Benchmark for C3H10I3NO3Pb (C2)

Volume
- calculated, r²SCAN+rVV10: 15.18 Å³/atom
- lab: 15.68 Å³/atom (293 K, diffraction)